Experimentally, unstrained FeCl2 (hexagonal, R-3m) has an ordered moment of 4.4 μB (for Fe, neutron diffraction).
Task: estimate the r²SCAN result for monoclinic FeCl<sub>2</sub> (C2/m) (on the lattice of MnCl2).
Answer: max. atomic spin moment m<sub>s</sub> 3.611 μB

Experiment gives unstrained BaCoF4 (Cmc21) an ordered moment of 3.4 μB (for Co, 4.7 K).
Task: estimate the r²SCAN result for orthorhombic BaCoF<sub>4</sub> (Cmc2<sub>1</sub>) (+1% biaxial strain in the (001) plane, other dimensions held).
Answer: max. atomic spin moment m<sub>s</sub> 2.769 μB, E<sub>strained</sub> − E<sub>unstrained</sub> 0.774 meV atom⁻¹ and average in-plane stress (σ<sub>xx</sub> + σ<sub>yy</sub>)/2 (tensile > 0) 1.482 GPa

Task: estimate the r²SCAN result for hexagonal Sr<sub>4</sub>Mn<sub>3</sub>F<sub>14</sub> (P-62m).
Answer: max. atomic spin moment m<sub>s</sub> 4.610 μB

Q: What does r²SCAN give for Li2V6O13 (C2/m)?
A: The max. atomic spin moment m<sub>s</sub> is 1.300 μB.

Task: estimate the PBEsol+U result for a free-standing 2D crystal of CrGaS<sub>2</sub>Br<sub>2</sub>.
Answer: max. atomic spin moment m<sub>s</sub> 3.242 μB

Task: estimate the r²SCAN result for triclinic AgV<sub>3</sub>Co<sub>2</sub>O<sub>8</sub> (P-1).
Answer: max. atomic spin moment m<sub>s</sub> 2.630 μB

Task: estimate the PBE+U result for orthorhombic EuFeCo<sub>4</sub> (Immm).
Answer: max. atomic spin moment m<sub>s</sub> 6.740 μB

Experiment gives NaNiO2 (monoclinic Jahn-Teller distorted layered structure, C2/m) an ordered moment of 1 μB (powder, for Ni, neutron diffraction).
Task: estimate the PBEsol result for orthorhombic NaNiO<sub>2</sub> (Cmcm) (spins ferromagnetic).
Answer: max. atomic spin moment m<sub>s</sub> 0.703 μB

Q: What does PBE give for MnAs2O6 (P-31m) (-1.6% uniaxial strain along [11-20])?
A: The max. atomic spin moment m<sub>s</sub> is 4.519 μB, the E<sub>strained</sub> − E<sub>unstrained</sub> is 2.293 meV atom⁻¹ and the tension-positive uniaxial stress is -4.038 GPa.

Task: estimate the PBE+U result for orthorhombic Cu<sub>5</sub>NiO<sub>4</sub> (Pmn2<sub>1</sub>).
Answer: max. atomic spin moment m<sub>s</sub> 1.720 μB

Q: What does PBE give for tetragonal Zr<sub>9</sub>Fe<sub>2</sub>Sb<sub>4</sub> (P4/mbm)?
A: The max. atomic spin moment m<sub>s</sub> is 1.170 μB.

Q: What does r²SCAN give for monoclinic Li<sub>4</sub>Mn<sub>5</sub>Sn<sub>3</sub>O<sub>16</sub> (Cm)?
A: The max. atomic spin moment m<sub>s</sub> is 4.430 μB.